Simulation summary

The (010) facet of ordered In0.5Ga0.5Sb (space group Cm) (11.4 Å film) was studied in GGA-PBEsol, where its WF equals 4.33 eV.

Within PW91, HgMg3Zn2S4Se2 (space group Cm) is found to have a direction-averaged hole mass m_h (harmonic mean) of 0.507 mₑ.

Within WC, the (010) facet of molybdenum diphosphide (space group Cmc21) (11.2 Å film) is found to have a WF of 4.84 eV.

Within GGA-PBEsol, the (010) facet of M'-yttrium orthotantalate (16.3 Å film) is found to have an electron affinity χ of 3.57 eV.

Within HSE06@PBE, the (11-20) facet of bismuth yttrium oxide (BiYO3) (space group P3m1) (7.5 Å film) is found to have a calculated energy band gap of 3.78 eV. Experimentally, BiYO3 (defective fluorite-type cubic, Fm-3m) has a smallest direct gap of 3.6 eV (film, spectroscopic ellipsometry and optical transmission).

tungsten tantalum oxide (WTaO4) (space group P-421m) was studied in GGA-PBE, where its cell volume per atom equals 11.7 Å³/atom.

Within PET-MAD-S 1.6 (machine-learned potential), a zinc substitutional on platinum (5-fold site) in molybdenum platinum silicide (MoPt2Si3) (space group Pmc21) (1 in 8) is found to have a ΔE_sub of 1.83 eV.

Neutral interstitial lanthanum in L12 lanthanum tristannide (space group Pm-3m) (32-atom cell, La-rich) was studied in GGA-PBEsol, where its energy of formation equals 0.47 eV.

ordered FeAl0.5Ga0.5F5 (space group C2/m) was studied in LDA, where its magnetization M equals 0.57 Bohr magnetons per atom.

Within PBE+D3(BJ), the (001) facet of magnesia (space group Fm-3m) (8.5 Å film) (remark: doubtful: it includes the strain energy of another functional's geometry) is found to have a γ_surf of 1.38 J m⁻². Experimentally, it has a surface energy of 1.2 J/m² (rock-salt, (001) face).

Within GLLB-SC, a sheet of PbSnO2 (space group P4/nmm) (2 layers) is found to have a calculated direct band gap of 3.657 eV.

Within optB88-vdW, an atomically thin sheet of HfZrSnSe2S4 (remark: doubtful) is found to have an electron affinity χ of 5.54 eV.